First-principles data

CHGNet 0.3.0 (machine-learned potential) predicts that hexagonal close-packed osmium has a volume of 14 Å³/atom. As measured, it has a volume of 13.98 Å³/atom (diffraction).

rVV10 predicts that Re2S3Te in P3m1 has a density of 8.182 g/cm³, a mean distance to the nearest neighbour of 2.480 Å, a lattice constant a of 3.313 Å, a lattice constant c of 12.73 Å and a mean distance from the Re site to its 6 nearest neighbours of 2.517 Å.

r2SCAN+rVV10 gives TiCo4Al in F-43m (remark: doubtful: it includes the strain energy of another functional's geometry) an energy of formation of -0.1 eV/atom.

DFT-PBE predicts that w-boron nitride in P6_3mc (biaxially strained by +1.5% in the (0001) plane) has a lattice constant a of 2.593 Å, a lattice constant c of 4.217 Å, a density of 3.358 g/cm³, a mean distance to the nearest neighbour of 1.581 Å, a shortest distance from N to its first shell of neighbours of 1.581 Å and a longest distance from N to its first shell of neighbours of 1.587 Å. Experiment gives unstrained BN (wurtzite (B4), P63mc) a = 2.55, c = 4.215 Å (X-ray powder diffraction). Experiment gives unstrained BN (wurtzite, P63mc) a density of 3.48 g/cm³ (300 K).